{"formula": "ThCr2Si2-type LaCo2Si2", "sg": "I4/mmm", "xc": "DFT (r2SCAN)", "E_coh [eV per atom]": 5.19}
{"formula": "lithium hexafluorosilicate (Li2SiF6)", "sg": "P321, trigonal", "xc": "DFT (r2SCAN)", "net magnetic moment μ [μ_B/atom]": 0.0}
{"formula": "LuAlF6", "sg": "R-3", "xc": "r²SCAN, of the electrons alone, at long wavelengths", "linear birefringence": 0.007, "optical refractive index": 1.441}
{"formula": "potassium oxide (K2O)", "sg": "Fm-3m, cubic", "xc": "HSE06+D3", "calculated VBM–CBM gap [eV]": 3.4}
{"formula": "ZnWO4", "sg": "P2/c", "xc": "hybrid DFT (HSE06)", "net magnetic moment μ [μ_B/atom]": 0.0}
{"formula": "LaNi2P2", "sg": "I4/mmm, tetragonal", "xc": "r²SCAN+rVV10", "formation energy [eV per atom]": -1.1}
{"formula": "WAs2Te2", "sg": "P3m1, trigonal", "xc": "DFT (r2SCAN)", "clamped-ion dielectric permittivity ε(∞)": 12.92}
{"formula": "ThRuBe", "sg": "P-62m, hexagonal", "xc": "the learned potential PET-MAD, at its own relaxed structure and not DFT's", "MLIP-relaxed volume [A^3/atom]": 18.12, "E_f (MLIP energies, MLIP-relaxed geometries) [eV per atom]": -0.298, "MLIP energy above competing phases (MLIP-relaxed structures) [meV per atom]": 153}
{"formula": "GaAlF6", "sg": "C2/m", "xc": "r²SCAN+rVV10", "formation energy [eV per atom]": -3.4}
{"formula": "SrAg2I4", "sg": "I422, tetragonal", "xc": "r²SCAN+rVV10", "ρ_calc [g/cm³]": 5.56, "energy relative to competing phases [meV per atom]": 44, "E_coh [eV per atom]": 2.96}
{"formula": "SmInO3", "sg": "P63cm", "xc": "DFT (r2SCAN)", "remark": "4f levels left out", "calculated minimum direct energy gap [eV]": 2.81, "expt.": "SmInO3 (Pnma): optical gap 4.12 eV (powder, diffuse reflectance)"}
{"formula": "zirconium titanate (ZrTiO4)", "sg": "Pc, monoclinic", "xc": "DFT (r2SCAN)", "ρ_calc [g/cm³]": 5.13, "energy relative to competing phases [meV per atom]": 16, "E_coh [eV per atom]": 7.14, "expt.": "ZrTiO4 (orthorhombic, Pbcn): density 5.15 g/cm³ (theoretical density from unit cell)"}
{"formula": "Mn3As2", "sg": "P4_2/nmc, tetragonal", "xc": "r²SCAN+rVV10", "effective hole mass mh* along the direction of largest mass [m0]": 27.58, "energy separation between the highest and second-highest valence bands at the VBM k-point [eV]": 0.00, "minimum interband spacing to the next-higher band over near-edge electron states [eV]": 0.00, "minimum splitting between the top two valence bands near the VBM [eV]": 0.00}
{"formula": "NaBiO2", "sg": "C2/c, monoclinic", "xc": "DFT (r2SCAN)", "remark": "without LO-TO splitting", "ω_max(Γ) [1/cm]": 494}
{"formula": "SrCd2Al2", "sg": "I4/mmm, tetragonal", "xc": "r²SCAN+rVV10, for the best-conducting or the mean polarisation", "Epl of the lowest plasmon mode (best-conducting or average polarization) [eV]": 10.51}
{"formula": "AcZnAsO", "sg": "P4/nmm, tetragonal", "case": "temperature: 300", "xc": "Boltzmann equation in PET-OMat (on a structure that the potential relaxed and DFT didn't)", "phonon mean free path at which the normalized cumulative κL reaches 0.5 (BTE with an MLFF, T = 300 K) [nm]": 16.4}
{"formula": "La4Ac2TlIn", "sg": "I4/mmm, tetragonal", "xc": "r²SCAN+rVV10", "volume per atom [A^3/atom]": 34}
{"formula": "LaSbO2I2", "sg": "Cm, monoclinic", "xc": "hybrid DFT (HSE06)", "calculated VBM–CBM gap [eV]": 3.2}
{"formula": "CaZnPF", "sg": "P4/nmm, tetragonal", "xc": "DD-RSH-CAM with spin-orbit coupling", "calculated VBM–CBM gap [eV]": 2.5}
{"formula": "CaGaAlAs2", "sg": "R3m", "case": "start: r²SCAN", "xc": "GW (G₀W₀@r²SCAN)", "calculated VBM–CBM gap [eV]": 1.0}
{"formula": "PbBrCl3", "sg": "P2_1/c, monoclinic", "xc": "hybrid DFT (HSE06)", "calculated VBM–CBM gap [eV]": 3.2}
{"formula": "Lu2Te", "sg": "R-3m, rhombohedral", "xc": "r²SCAN+rVV10", "fraction of incident solar radiation absorbed by a flat surface [%]": 52, "−ε′/ε″ (633 nm)": 0.06, "power reflection coefficient at 633 nm [%]": 45, "light transmittance τv of a layer of thickness 10 nm under daylight illumination [%]": 44, "absolute reflectance anisotropy between polarizations at 633 nm [points]": 4}
{"formula": "YbHgSn", "sg": "P6_3mc, hexagonal", "case": "element: Hg", "xc": "r²SCAN, harmonic", "1D u_rms(Hg) at 298 K (r2SCAN) [Å]": 0.126}
{"formula": "CsPdBr3", "sg": "C2/m, monoclinic", "xc": "r²SCAN+rVV10", "formation energy [eV per atom]": -1.0}
{"formula": "niobium oxytrichloride (NbOCl3)", "sg": "Imm2, orthorhombic", "xc": "hybrid DFT (HSE06)", "calculated VBM–CBM gap [eV]": 3.8}
{"formula": "Li3BiF6", "sg": "Fm-3m", "xc": "HSE06, of the electrons alone, at long wavelengths", "linear birefringence": 0.000, "optical refractive index": 1.760}
{"formula": "ScRu2Al", "sg": "Fm-3m, cubic", "xc": "DFT (r2SCAN)", "net magnetic moment μ [μ_B/atom]": 0.0}
{"formula": "RaBa", "sg": "R-3m, rhombohedral", "xc": "DFT (r2SCAN)", "ρ_calc [g/cm³]": 4.28, "E_coh [eV per atom]": 1.72}
{"formula": "BaAg2", "sg": "P6/mmm, hexagonal", "xc": "DFT (r2SCAN)", "width of the energy window where the principal components of Re ε differ in sign [eV]": 0.00, "chroma √(a*² + b*²)": 6, "CIELAB lightness": 81, "redness (a*)": -3, "b*": 6, "lowest of the three principal plasma energies [eV]": 3.28}
{"formula": "PaRhGa2", "sg": "Cmcm", "xc": "DFT (PBEsol)", "resistivity ρ at 300 K [uOhm cm]": 51}
{"formula": "AgBiSCl2", "sg": "Cmcm, orthorhombic", "xc": "optB86b-vdW", "net magnetic moment μ [μ_B/atom]": 0.0}
{"formula": "K3TlF4", "sg": "R3m, rhombohedral", "xc": "DFT (r2SCAN)", "calculated minimum direct energy gap [eV]": 4.56}